Simulation summary

Formula  Symmetry  System  Theory  Remark  Result  experimental value
La2Pt4ZnAg3  C222  +1% biaxial strain in the (100) plane  DFT (r2SCAN)  without LO-TO splitting  top optical phonon 173 cm-1  -
platinum niobium selenide PtNbSe₄  P2/m  keeping the ZrNbSe₄ lattice  DFT (r2SCAN)  -  density of states within about 0.2 eV of the Fermi level 0.540 states/eV per atom  -
intermetallic ZrRh₂Ag  P4/mmm  -  hybrid DFT (HSE06)  -  volume 16 Å³/atom  -
TaAs2  P6422  -  DFT (r2SCAN)  -  lowest optical phonon at the zone centre (negative if imaginary) 45.31 cm⁻¹  -
VGe2  I4/mmm  -  DFT (r2SCAN)  -  density 7.502 g/cm³; mean distance to the nearest neighbour 2.637 Å; lattice constant a 3.260 Å; lattice constant c 8.175 Å; mean distance from the V site to its 10 nearest neighbours 2.677 Å  -
L12 MnNi₃  Pm3̄m  ε_biax = -0.8% in the (001) plane  TM  -  volume 11 Å³/atom  unstrained MnNi3 (Pm-3m): volume 11.60 Å³/atom (diffraction)
delta′-Ti₂N  -  -  DFT (PBEsol)  -  energy of formation -1.5 eV/atom  Ti2N (P42/mnm): formation enthalpy -397.4 kJ/mol, or -1.373 eV/atom (handbook value quoted as experimental)
ordered K₀.₅Rb₀.₅CaAs₀.₅Sb₀.₅  P4mm  -  DFT (r2SCAN)  doubtful  hole mass (harmonic mean over directions) 1.718 m_e  -
strontium gallium oxide Sr₃GaO  Pm3̄m  -  hybrid DFT (HSE06)  -  energy of formation -1.2 eV/atom  -
hafnium iridium boride HfIr₂B₂  I4/mmm  -  hybrid DFT (HSE06)  without LO-TO splitting  top optical phonon 614 cm-1  -
Hf2PdPt3  P4mm  -  r2SCAN+D3(BJ)+SOC  -  volume 17 Å³/atom  -
ordered Sn₀.₃Si₀.₇  R3m  -  DFT (r2SCAN)  -  volume 24 Å³/atom  -
potassium rhodium selenide KRhSe₂  P3̄m1  -  EV93  -  hole mass (harmonic mean over directions) 1.436 m_e  -
ordered MgSe₀.₂Te₀.₈  I4̄m2  keeping the Mg₅STe₄ lattice  r2SCAN50  -  calculated band gap 5.5 eV  -
tantalum nickel silicide Ta₂NiSi₂  Immm  -  hybrid DFT (HSE06)  -  volume 14 Å³/atom  -
potassium yttrium selenide KYSe₂  C2/m  -  HISS  -  calculated band gap 3.3 eV  -
intermetallic NbAl₂Mn₃  P4/mmm  -  DFT (PBEsol)  -  bulk modulus 179 GPa  -
intermetallic PdAl  P2₁3  -  HSE12s  -  volume 14 Å³/atom  -
manganese rhodium boride Mn₂RhB₂  Cmmm  -  PBEsol+DMFT  -  largest lasting moment of a d shell in the paramagnet 2.384 μB; largest instantaneous moment of a d shell 2.892 μB  -
scandium hafnium phosphide ScHfP₂  R3̄m  -  DFT (PBEsol)  -  volume 18 Å³/atom  -
dysprosium iron oxide DyFe₂O₆  P3̄1m  -  TASK  -  density of states within about 0.2 eV of the Fermi level 0.565 states/eV per atom; spin polarisation near the Fermi level 99.76 %; largest spin moment on one atom 4.870 μB  -
zirconium nitride ZrN  P6₃/mmc  -  PET-OMAD-S (machine-learned potential)  -  elastic constant C44 138.3 GPa; Poisson's ratio (Hill average) 0.236; longitudinal speed of sound in a polycrystal 7.488 km/s; transverse speed of sound in a polycrystal 4.401 km/s; elastic Debye temperature 639.2 K  ZrN (B1, Fm-3m): Debye temperature 515 K (calorimetric, computed per mole of metal atoms, not per mole of all atoms, low-temperature specific heat); ZrN (Fm-3m): Poisson's ratio 0.26
niobium tungsten carbide NbW₂C₂  R3̄m  -  PET-OMAD-S (machine-learned potential)  -  energy of formation -0.3 eV/atom  -
tantalum nickel silicide TaNi₂Si₂  I4/mmm  -  PET-OMAD-S (machine-learned potential)  -  elastic constant C44 86.27 GPa; Poisson's ratio (Hill average) 0.353; longitudinal speed of sound in a polycrystal 5.592 km/s; transverse speed of sound in a polycrystal 2.665 km/s; elastic Debye temperature 383.6 K  -
ordered Mg₀.₂₅Zn₀.₇₅O  Cmmm  uniaxially strained by -0.8% along [100]  vdW-DF-cx  -  energy relative to the unstrained cell 0.314 meV/atom; uniaxial stress, positive in tension -1.317 GPa  -
ordered KBr₀.₂I₀.₈  I4/mmm  -  DFT (r2SCAN)  without LO-TO splitting  top optical phonon 140 cm-1  -
CaZnPH  R3̄m  -  DFT (PBEsol)  -  bulk modulus 66 GPa  -
B₅N₃PAs  Imm2  P = 6 GPa  GW (G₀W₀@HSE06)  -  calculated band gap 1.5 eV  -
Ga4NP2Bi  Pmm2  -  DFT (r2SCAN)  -  volume 20 Å³/atom  -
indium bismuth selenide In₂Bi₂Se₅  P3̄m1  (0001)-plane biaxial strain: -4.5%, cell clamped out of plane  r2SCAN+D3(BJ)  -  lowest optical phonon at the zone centre (negative if imaginary) 33.68 cm⁻¹  -
Sc3Co6AlIn2  C2/m  -  DFT (r2SCAN)  -  mean distance from the Al site to its 14 nearest neighbours 2.786 Å  -
ordered Cd₀.₅Zn₀.₅S₀.₇₅Se₀.₂₅  R3m  -  DFT (PBEsol)  -  lowest optical phonon at the zone centre (negative if imaginary) 35.03 cm⁻¹  -